Experiment gives unstrained TaC (Fm-3m) a plasma energy of 7.9 eV (fit to optical phase data).
Task: estimate the N12 result for rock-salt tantalum carbide in Fm3̄m, no. 225 ((110) biaxial strain, ε = -1.6%).
Answer: average DOS within approximately ±0.2 eV of the Fermi level 0.296 states/eV per atom, mean Fermi speed 9.766 10⁵ m/s, direction-averaged ω_p 8.515 eV, orientation-averaged ρλ product 6.770 10⁻¹⁶ Ω m² and average in-plane stress (tensile positive) -12.28 GPa